Computed values

When Sr$_2$Sn$_2$Bi (P4/mbm, No. 127) is calculated with r2SCAN+rVV10, the states at Fermi level with spin-orbit coupling is 0.26 per eV per atom. In the lab, KFe(SO4)F (Pna21) shows a volume of 14.60 Å³/atom (295 K, diffraction). We ran r2SCAN+U on monoclinic KFe(SO$_4$)F and found that its volume is 13.8 Å³/atom. When Ti$_6$Mn$_5$Rh (Immm, No. 71) is calculated with r²SCAN, the resistivity times mean free path along worst axis is 13.4 ×10⁻¹⁶ Ω m² and the spin polarisation of current is -27 %. When Rh$_7$Bi (Fm-3m, No. 225) is calculated with r²SCAN, the states at Fermi level with spin-orbit coupling is 1.07 per eV per atom. When Ni$_5$CoBr$_{12}$ (C2/m, No. 12) is calculated with r2SCAN+U+rVV10, the hole mass (along a) is 1.6 m_e and the hole mass (along b) is 1.6 m_e. We ran r²SCAN on CaPtGe (Imm2, No. 44) and found that its unscreened plasma energy of free electrons is 4.29 eV, its least unscreened plasma energy over polarisations is 2.12 eV, its lowest plasmon is 12.95 eV, its plasmonic quality −ε1/ε2 at 633 nm is 0.23, its sunlight absorbed by an opaque piece is 43 % and its daylight through a 10 nm film is 29 %. When perovskite RbVF$_3$ is calculated with r2SCAN+U, the nearest neighbours (V–F) is 2.09 Å and the nearest neighbours (Rb–F) is 2.96 Å. When Cr$_3$Al (Pm-3n, No. 223) is calculated with r²SCAN, the nearest neighbours (Cr–Cr) is 2.44 Å and the nearest neighbours (Cr–Al) is 2.73 Å. When CaSeO4 (P6422) is calculated with HSE06, the computed least direct gap is 5.99 eV and the computed band gap with spin-orbit coupling is 5.99 eV. When Eu$_2$CuGe$_4$O$_{12}$ (P-1, No. 2) is calculated with r2SCAN+U, the mean Bader basin volume (Eu) is 15.3 Å³, the mean Bader basin volume (Cu) is 10.7 Å³, the mean Bader basin volume (Ge) is 7.9 Å³ and the mean Bader basin volume (O) is 15.5 Å³. When RbCoAsCl$_6$ (C2, No. 5) is calculated with r2SCAN+U+rVV10, the formation energy is -1.17 eV/atom. We ran r²SCAN on Sr$_3$Au$_2$ (R-3, No. 148) (remark: metallic, and in good metals electrons carry most of the heat) and found that its bulk over shear modulus is 2.65, its longitudinal sound speed is 2.62 km/s, its transverse sound speed is 1.31 km/s, its mean sound speed is 1.47 km/s, its Debye temperature is 136 K and its minimum lattice thermal conductivity is 0.28 W/(m K). When NiPtP (Pmn21) is calculated with r²SCAN, the interband ε2 (0.5 eV) is 70, the interband ε2 (0.75 eV) is 71, the interband ε2 (1 eV) is 43, the interband ε2 (1.25 eV) is 26, the interband ε2 (1.5 eV) is 21 and the interband ε2 (2 eV) is 18. When HfTi3As2P2 (P3m1) is calculated with r²SCAN, the permittivity at 633 nm (ε1) is 1.7 and the permittivity at 633 nm (ε2) is 21. We ran r2SCAN+rVV10 on defect chalcopyrite HgIn2Te4 (I-4) and found that its mean Bader charge (Hg) is 0.14 e, its mean Bader charge (In) is 0.80 e and its mean Bader charge (Te) is -0.44 e. When Fe$_9$Ti$_3$O$_{16}$ (Pnnm, No. 58) is calculated with r2SCAN+U, the computed band gap is 0.98 eV. When C$_6$H$_2$BrF$_3$ (Pc, No. 7) is calculated with HSE06, the computed band gap is 5.27 eV. When Ti$_2$WAl (Fm-3m, No. 225) is calculated with r²SCAN, the states at the Fermi level per eV per atom of its element (Ti 3d) is 1.03, the states at the Fermi level per eV per atom of its element (W 5d) is 0.36 and the states at the Fermi level per eV per atom of its element (Al 3p) is 0.17. We ran r2SCAN+rVV10 on NaBr$_2$Cl$_6$ (C2/c, No. 15) and found that its field gradient Vzz (Na) is -0.41 ×10²¹ V/m², its field gradient's asymmetry (Na) is 0.62, its quadrupole coupling size (Na) is 1.02 MHz, its highest NQR line (Na) is 0.542 MHz, its field gradient Vzz (Br) is 111 ×10²¹ V/m² and its field gradient's asymmetry (Br) is 0.37. When Li$_3$Y$_2$MnS$_6$ (P-1, No. 2) is calculated with HSE06, the computed least direct gap is 1.01 eV. When Li$_3$AgSe$_2$ (Ibam, No. 72) is calculated with r²SCAN, the electron effective mass is 0.43 m_e. When CaLa$_2$CoO$_6$ (P-1, No. 2) is calculated with r2SCAN+U, the electron effective mass is 21.00 m_e. When MoSnSb (Fddd) is calculated with r²SCAN, the interband ε2 (3 eV) is 22 and the interband ε2 (5 eV) is 15. We ran r²SCAN on barium metasilicate (C2/c, No. 15) and found that its mean Bader basin volume (Ba) is 25.0 Å³, its mean Bader basin volume (Si) is 2.9 Å³ and its mean Bader basin volume (O) is 18.4 Å³. We ran r2SCAN+rVV10 on KInGa$_2$I$_4$ (P2/m, No. 10) and found that its hole mass (along b) is 0.26 m_e, its hole mass (at 10° from [10−1]) is 0.27 m_e and its hole mass (at 10° from [101]) is 0.29 m_e. We ran HSE06 on Ag2F5 (P-1) and found that its computed least direct gap is 1.89 eV. When CuCrTiS$_4$ (Ima2, No. 46) is calculated with r²SCAN, the largest spin moment within a sphere is 2.71 μB and the best other order less best altermagnet is -26 meV per magnetic atom. When RbKNiBr$_4$ (P2$_1$/m, No. 11) is calculated with HSE06, the sizes of the largest moments within atomic spheres (Ni) is 1.65 μB. When Rb$_2$PuSe$_3$ (C2/m, No. 12) is calculated with r2SCAN+rVV10, the electron effective mass is 11.00 m_e. We ran r²SCAN on ScV6Sn6 (P6/mmm) and found that its nearest neighbours (V–V) is 2.72 Å, its nearest neighbours (V–Sn) is 2.77 Å and its nearest neighbours (Sc–Sn) is 2.94 Å. When InGaS2 (I4/mcm) is calculated with r²SCAN, the electron effective mass is 0.25 m_e. We ran r²SCAN on TlLu$_2$CuS$_4$ (Cmcm, No. 63) and found that its mean Bader basin volume (Tl) is 27.3 Å³, its mean Bader basin volume (Lu) is 13.9 Å³, its mean Bader basin volume (Cu) is 12.7 Å³ and its mean Bader basin volume (S) is 26.9 Å³.